| Crystal | Space group | Case | Functional | Result | experimental value |
|---|---|---|---|---|---|
| Ca2La4CoNi3 | Cm | -2% biaxial strain in the (001) plane | r2SCAN | minimum optical phonon frequency ω_min at the Γ point (imaginary modes negative) 43.22 1/cm | - |
| Ag1 C1 N1 S1 | No. 160 | - | LDA | cell volume per atom 20 Å³/atom | Ag1 C1 N1 S1 (C2/c): volume = 18.00 Å³/atom (293 K, diffraction) |